[r²SCAN+rVV10] PbTi2SnO6 [P-1]: theoretical band gap = 1.9 eV
[PBE] trigonal Cu2ZrGeS4 [P3m1, No. 156]: theoretical band gap = 0.0 eV
[HSE06 with spin-orbit coupling] triclinic MgWO3 [P-1, No. 2]: theoretical band gap = 1.5 eV
[r²SCAN] orthorhombic LiCaN [Pnma, No. 62]: theoretical band gap = 1.9 eV
[HSE06] B1 zinc oxide: theoretical band gap = 2.7 eV; vs lab value: ZnO (phase not stated): band gap 3.4 eV (intrinsic, undoped)
[GW (G0W0@r²SCAN)] hexagonal LaCd3P3 [P6_3/mmc, No. 194], start: r²SCAN: theoretical band gap = 1.1 eV; vs lab value: band gap 0.73 eV (hexagonal ScAl3C3-type, powder, diffuse reflectance)
[GW (G0W0@r²SCAN)] Ac2IF5 [P-3m1]: theoretical band gap = 6.8 eV
[GW (G0W0@r²SCAN)] tetragonal Bi2ScO4Cl [P4/mmm, No. 123], start: r²SCAN: theoretical band gap = 3.1 eV
[r²SCAN+rVV10] CsSnCl3 [Pnma]: theoretical band gap = 1.2 eV; vs lab value: CsSnCl3 (phase not stated): optical gap 2.88 eV (optical transmission)
[GW (G0W0@r²SCAN)] trigonal lithium aluminate (LiAlO2) [P-3m1, No. 164]: theoretical band gap = 9.9 eV
[r²SCAN] tetragonal PdHf2Te2 [I4/mmm, No. 139]: theoretical band gap = 0.0 eV
[r²SCAN+rVV10] orthorhombic Lu2Ni2In [Cmmm, No. 65]: theoretical band gap = 0.0 eV
[HSE06] orthorhombic LaCuTe2 [Pnma, No. 62]: theoretical band gap = 1.5 eV
[PBEsol] orthorhombic HfCoP [Pnma, No. 62]: theoretical band gap = 0.0 eV
[HSE06] orthorhombic ErPS [Pnma, No. 62] (remark: 4f levels left out): theoretical band gap = 0.7 eV
[HSE06] K3GaO3 [C2/m]: theoretical band gap = 4.3 eV